DFT (PBEsol) run on HfCuZn [P-6m2, no. 187] finished: density of states within about 0.2 eV of the Fermi level = 0.668 states/eV per atom, mean Fermi velocity = 4.622 10⁵ m/s
TM run on Sc8C3O [R-3m, no. 166] finished: density of states within about 0.4 eV of the Fermi level = 0.639 states/eV per atom
AM05 run on W2TiVO8 [Imm2, no. 44], (100) face, 10.1 Å slab finished: magnetic moment = 0.05 μB/atom
EV93 run on LiFeMoO4Cl [P21/m, no. 11], In(Fe), 1 of 4 replaced finished: net spin moment of the cell = 11 μB, largest spin moment on one atom = 3.471 μB
r²SCAN+D3(BJ) run on Hf2Ta2Se7Te [Pm, no. 6], V(Se)^{×} (site 3 of 7), 24-site supercell finished: mean outward shift of the defect site's first shell of neighbours = 0.428 Å, largest shift of a host atom = 0.512 Å
MN15-L run on Ag2Al2Se3Te [C2] finished: calculated widest gap near the Fermi level = 1.998 eV, calculated gap between filled and empty levels = 1.998 eV
DFT (PBEsol) run on Na3LiCa2N2I2 [Fmmm, no. 69], Sr(Ca), 1 of 6 replaced finished: lattice constant a = 8.975 Å, lattice constant b = 9.568 Å, lattice constant c = 9.926 Å, mean distance from the doped site to its 2 nearest neighbours = 2.484 Å, change in volume per atom = 1.489 %
DFT (r2SCAN) run on W6Fe7 [R-3m, no. 166], (10-11) face, 12.0 Å slab finished: density of states within about 0.2 eV of the Fermi level = 0.879 states/eV per atom, spin polarisation near the Fermi level = -8.92 %, largest spin moment on one atom = 3.262 μB
DFT (r2SCAN) run on In2Ga2N3As [R3m, no. 160], V(N)^{×} (next to 1 Ga and 3 In), 32-site supercell finished: density of states within about 0.4 eV of the Fermi level = 0.124 states/eV per atom
hybrid DFT (HSE06) run on 4H-SnS2 [P63mc], Mo substituting for Sn, 1 in 8 (remark: doubtful) finished: calculated widest gap near the Fermi level = 0.804 eV [lab value: undoped SnS2 (4-layer polytype, P63mc): band gap 2.22 eV (optical absorption)]
vdW-DF run on ScAlInGaO6 [R3, no. 146] finished: volume = 11.3 Å³/atom
BLYP run on Lu5Ir2 [C2/c], (001) surface, 10.4 Å film finished: density of states within about 0.2 eV of the Fermi level = 0.885 states/eV per atom
r²SCAN+D3(BJ) run on W6PCl17 [Imm2, no. 44] finished: lattice constant a = 6.764 Å, lattice constant b = 15.80 Å, lattice constant c = 10.11 Å
LAK run on Cs2ZrCl6 [Fm-3m, no. 225], Zr(i)^{×}, 36-site supercell (remark: doubtful: the moment doesn't fit the electron count, so bands are partly filled on this k-mesh) finished: net spin moment of the cell = 2.502 μB, largest spin moment on one atom = 1.381 μB
BEEF-vdW run on GdCoBC [Cc, no. 9] finished: calculated band gap = 0.00 eV
DFT (r2SCAN) run on RbCuF3 [Cmmm, no. 65], Ba(Rb), 1 of 6 replaced finished: density of states within about 0.4 eV of the Fermi level = 0.375 states/eV per atom
hybrid DFT (HSE06) run on Se [Pm-3m, no. 221], (111) face, 16.1 Å slab finished: work function = 5.22 eV [lab value: Se (grey, P3121): work function 5.9 eV]
TM run on Al2CoCu2 [Fmmm] finished: density of states within about 0.4 eV of the Fermi level = 0.304 states/eV per atom, spin polarisation near the Fermi level = 19.96 %, largest spin moment on one atom = 0.638 μB
PET-OMAD-S (machine-learned potential) run on ordered W0.5Mo0.5Al [P4mm, no. 99], (110) face, 9.1 Å slab finished: surface energy = 2.18 J/m2
DFT (r2SCAN) run on Ti2VSi2 [P4/mbm, no. 127], Ge(Si), 1 of 12 replaced finished: substitution energy = 0.35 eV
RS-DDH run on LiFeSiO4 [Pc] finished: calculated widest gap near the Fermi level = 5.409 eV, calculated gap between filled and empty levels = 5.409 eV, largest spin moment on one atom = 4.025 μB
HSE06+D3 run on W2S3Te [P2/m], sheet, 3 layers finished: calculated smallest direct gap = 1.897 eV, hole mass (harmonic mean over directions) = 0.800 m_e
DSH run on Sb2InS4Cl [P-1] finished: calculated band gap = 1.85 eV [lab value: Sb2InS4Cl (C2/m): band gap 1.8 eV (UV-vis diffuse reflectance)]
DFT (r2SCAN) run on Ir2Co [C2/m, no. 12] finished: shortest distance between two atoms = 2.570 Å
DFT (PBEsol) run on Pd2Co3NiSn8 [P1, no. 1] finished: bulk modulus = 119 GPa
HSE12s run on LaIr2Ga2 [I4/mmm, no. 139], La(Ga)^{×}, 25-site supercell finished: density of states within about 0.4 eV of the Fermi level = 0.338 states/eV per atom
r²SCAN+rVV10 run on Pd6Sb2P [P31m, no. 157] finished: density of states within about 0.4 eV of the Fermi level = 0.521 states/eV per atom
DFT (r2SCAN) run on Ca4Pt3 [R-3m, no. 166], (10-11) face, 8.3 Å slab finished: work function = 2.46 eV
DFT-LDA run on YBiSb4O8BrCl [I4mm] (remark: doubtful: it includes the strain energy of another functional's geometry) finished: formation energy = -1.91 eV/atom
optPBE-vdW run on MoCoNi2Si5 [Imm2], (010) surface, 7.6 Å film finished: density of states within about 0.2 eV of the Fermi level = 0.498 states/eV per atom
DFT (r2SCAN) run on ZrMo2B4 [Immm, no. 71] finished: formation energy = -0.68 eV/atom
MACE-MPA-0 (machine-learned potential) run on ScHfRuCo [F-43m, no. 216] (remark: without LO-TO splitting) finished: highest zone-center phonon = 231 cm-1